Computed values

[PBEsol] BaPdSn2 (space group R-3m): direction-averaged ρλ = 20.77 10⁻¹⁶ Ω m², basal-plane ρλ = 17.18 10⁻¹⁶ Ω m², c-axis resistivity–mean free path product = 35.70 10⁻¹⁶ Ω m², Voigt-Reuss-Hill Poisson ratio ν_VRH = 0.291, polycrystalline longitudinal sound velocity = 3.576 km/s, polycrystalline transverse sound velocity = 1.942 km/s
[PBEsol] Ba2SrAs2 (space group P-3m1) (remark: doubtful): mean electronic dielectric constant ε∞ = 10.28, long-wavelength index of refraction (isotropic average) = 3.206
[r2SCAN] LaIrRh (space group Imma): E_form = -0.76 eV/atom
[r2SCAN] BaWS4 (space group I41/a): calculated Eg = 1.77 eV
[LDA] ZrTaFeAl3 (space group R3m): calculated Eg = 0.00 eV
[HSE06] SrSnS2 (space group Cm): avg. NN distance at the S site (6 neighbors) = 3.006 Å
[r2SCAN] rock salt InP, (110)-plane biaxial strain: -0.5%: atomic volume = 20.6 Å^3/atom; vs experiment: unstrained InP (F-43m): volume = 25.41 Å³/atom (diffraction)
[DD-RSH-CAM] A-type La2O3, uniaxially strained by +1.5% along [11-20]: calculated Eg = 6.42 eV; vs experiment: unstrained La2O3 (P-3m1): band gap = 6.0 eV
[SevenNet-0 (machine-learned potential)] Ir2Co5NiGe4 (space group Fmm2): atomic volume = 12.8 Å^3/atom
[PET-MAD-S 1.6 (machine-learned potential)] Ta2Nb2C3 (space group R3m): bulk modulus B = 243 GPa
[PBEsol+DMFT] Co2Pt2IrAl (space group P4mm): maximum dynamically screened moment of a d shell in the paramagnetic state = 1.626 μB, maximum equal-time d-shell moment = 1.925 μB, mass enhancement factor = 3.227
[PET-MAD-S 1.6 (machine-learned potential)] GaNbO4 (space group C2/m), (010)-plane biaxial strain: +3%: lowest ω_opt(Γ) (< 0 if imaginary) = 116.8 1/cm
[PBEsol] cubic AlN (space group F-43m), uniaxially strained by +0.75% along [111]: strain energy per atom = 0.734 meV atom⁻¹, uniaxial stress (tension positive) = 3.115 GPa
[PBEsol] Sn4S3Se (space group P4/mmm): isotropic shear modulus μ (Hill approximation) = 32.77 GPa, isotropic Young's modulus in the Voigt–Reuss–Hill (VRH) scheme = 83.23 GPa, C11 = 103.2 GPa, C12 = 67.09 GPa, C13 = 13.06 GPa, C33 = 150.1 GPa
[PBEsol] CaSnSSe (space group Pmm2) (remark: without LO-TO splitting): highest optical phonon frequency at Γ = 202 1/cm
[LDA] zinc blende MgTe: atomic volume = 33.1 Å^3/atom; vs experiment: MgTe (P63mc): volume = 33.00 Å³/atom (diffraction)